{"compound": "trigonal AlSc2N3", "space_group": "#164", "system": "-1.2% uniaxial strain along [0001]", "method": "GGA-PBE", "computed band gap [eV]": 0.34}
{"compound": "orthorhombic Pd2GeSi", "space_group": "#26", "system": "+3% biaxial strain in the (001) plane", "method": "rev-vdW-DF2", "computed band gap [eV]": 0.00}
{"compound": "GaAlN2", "space_group": "R3m", "system": "R3m order with 25% unlike pairs", "method": "r²SCAN", "computed band gap [eV]": 2.85}
{"compound": "tetragonal SnLiCsN2", "space_group": "#115", "system": "+0.5% biaxial strain in the (001) plane", "method": "PBE0@PBE", "computed band gap [eV]": 2.17}
{"compound": "rhombohedral Zn3Mg2S5", "space_group": "#160", "method": "GGA-PBE", "computed band gap [eV]": 2.29}
{"compound": "trigonal GaInP2", "space_group": "#156", "method": "DFT-LDA", "computed band gap [eV]": 0.30, "lab value": "Ga0.5In0.5P (alloy, F-43m): band gap 1.98 eV"}
{"compound": "cubic Fe4N (tetrairon nitride)", "space_group": "#221", "system": "+1% uniaxial strain along [001]", "method": "LDA (VWN)", "computed band gap [eV]": 0.00}
{"compound": "monoclinic HgCd2MgTe4", "space_group": "#6", "method": "GGA-PBEsol", "computed band gap [eV]": 0.79}
{"compound": "B1 barium oxide", "method": "GGA-PBE", "computed band gap [eV]": 2.11, "lab value": "band gap 4.2 eV (single crystal)"}
{"compound": "monoclinic GeSiO4", "space_group": "#4", "system": "-1.5% biaxial strain in the (001) plane", "method": "HSE06@PBE", "computed band gap [eV]": 6.11}
{"compound": "tetragonal PbSrF4", "space_group": "#129", "method": "optB88-vdW", "computed band gap [eV]": 4.20}
{"compound": "monoclinic AlGa5N6", "space_group": "#8", "system": "at 2.5 GPa", "method": "rSCAN", "computed band gap [eV]": 2.74}
{"compound": "monoclinic HfZrO4 (HZO)", "space_group": "#14", "system": "-1.5% biaxial strain in the (001) plane", "method": "GGA-PBEsol", "computed band gap [eV]": 3.73}
{"compound": "orthorhombic PbZrO3 (lead zirconate)", "space_group": "#38", "system": "+1.5% biaxial strain in the (100) plane", "method": "RPBE", "computed band gap [eV]": 2.81}
{"compound": "InAgRb2Cl6 double perovskite", "space_group": "#225", "method": "HSE06@PBE", "computed band gap [eV]": 2.36}
{"compound": "CLYC (CLYC)", "system": "at 3 GPa", "method": "LDA (VWN)", "computed band gap [eV]": 4.67, "lab value": "Cs2LiYCl6 (Fm-3m) at ambient pressure: band gap 7.5 eV (estimate from optical spectroscopy)"}